Simulation summary

DFT (r2SCAN) run on AlTi3C2 MAX phase finished: volume = 12.7 Å³/atom
DFT (r2SCAN) run on monoclinic Nb2HgO6 (C2/m, monoclinic), (2 0 1) facet finished: ionization energy = 7.86 eV
hybrid DFT (HSE06) run on Sr5(BO3)3Br (C2221) finished: computed least direct gap = 5.74 eV
DFT (r2SCAN) run on ZrCuSn (Pnma), (013) surface finished: surface energy = 1.52 J/m2
r2SCAN+U+rVV10 run on monoclinic CoSeO3·H2O (P21/c, monoclinic) finished: bulk modulus = 35 GPa
r2SCAN+rVV10 run on tetragonal ZnCdSe2 (P-4m2, tetragonal) finished: computed band gap = 1.30 eV; vs expt.: ZnCdSe2 (alloy, F-43m): band gap = 2.1 eV (experimental value quoted from Adachi's 2009 compilation)
r2SCAN+rVV10 run on 1T-ZrTe2 finished: volume = 30.9 Å³/atom
AFQMC on cohesion (with the RPA's size correction) run on scheelite-type BaMoO4 (I41/a) finished: cohesive energy by AFQMC = 5.906 eV per atom, share of the cohesive energy that comes from correlation = 49 %
DFT (r2SCAN) run on orthorhombic SnCoMn2 (Imm2, orthorhombic) finished: largest atomic moment = 3.71 μB, magnetisation = 0.00 T, size of the spin polarisation at Fermi level = 0.00 %; vs expt.: SnCoMn2 (F-43m): saturation moment per atom = 0.745 μB (polycrystal, 5 K, SQUID)
r2SCAN+rVV10 run on tetragonal BaNaTeF (P4/nmm, tetragonal) finished: bulk modulus = 37 GPa
DFT (r2SCAN) run on rhombohedral PdRhLa3 (R3, rhombohedral) finished: bulk modulus = 55 GPa
DFT (r2SCAN) run on monoclinic Th2C2Sb (C2/c, monoclinic) finished: bulk modulus = 94 GPa
DFT (r2SCAN) run on rhombohedral YGd3O6 (R-3, rhombohedral) finished: volume = 15.6 Å³/atom
DFT (r2SCAN) run on orthorhombic NiDyGe (Pnma, orthorhombic) finished: volume = 17.5 Å³/atom
PBEsol+DMFT at 600 K with a fixed double counting, paramagnetic run on cubic Laves phase Cr2Hf finished: paramagnet's gap by DMFT = 0.0 eV, mass enhancement by DMFT = 1.27, electronic heat capacity coefficient γ by DMFT, per formula unit = 5.0 mJ/(mol K²), largest instantaneous local moment along one axis by DMFT = 2.11 μB, paramagnet's largest lasting local moment along one axis by DMFT = 0.23 μB
an optimally tuned hybrid run on LiCaMgSiN3 (C2/m) finished: computed band gap = 4.83 eV; vs expt.: LiCaMgSiN3 (C2/m): band gap = 4.6 eV (powder, doped, UV/vis reflectance edge)
r2SCAN+rVV10 run on cubic GeTe finished: shear modulus = 48 GPa, Young's modulus = 110 GPa; vs expt.: GeTe (R3m): shear modulus = 23.4 GPa (ultrasonic pulse-echo time of flight), Young's modulus = 50.9 GPa (resonant ultrasound spectroscopy at room temperature)
DFT (r2SCAN) run on Ta2Cr3B4 (P21/c) finished: density = 10.48 g/cm³, energy above competing phases = -13 meV/atom, cohesive energy = 6.29 eV/atom, states at Fermi level = 0.49 per eV per atom
DFT-LDA run on monoclinic Zr4N3 (C2/m, monoclinic), compare: mixture finished: volume in LDA = 13.29 Å³ per atom, formation energy in LDA = -1.893 eV per atom
r2SCAN+U+rVV10 run on rhombohedral VCaO2 (R-3m, rhombohedral) finished: computed band gap = 2.51 eV
PBEsol+DMFT at 600 K with a fixed double counting, paramagnetic run on tetragonal Pd13Fe3 (P4/mmm, tetragonal), double counting: fixed, bands: pbesol, kelvin: 600 finished: paramagnet's gap by DMFT = 0.0 eV, paramagnet's largest lasting local moment along one axis by DMFT = 3.09 μB, largest instantaneous local moment along one axis by DMFT = 3.20 μB
DFT (PBEsol) run on orthorhombic Ga6Cr2Zr3 (Pmmn, orthorhombic), (0 0 1) facet finished: surface energy = 2.04 J/m2
DFT (r2SCAN) run on TaNbO4 (C2/m) finished: shear modulus = 64 GPa, Young's modulus = 172 GPa
r2SCAN+rVV10 run on SiPN3 (P21), (10-1) surface finished: surface energy = 1.58 J/m2